First-principles data

DFT-r2SCAN predicts that AuNaSn in Pnma has a V/N of 23.3 Å^3/atom. Measurements on it find a volume of 22.83 Å³/atom (diffraction).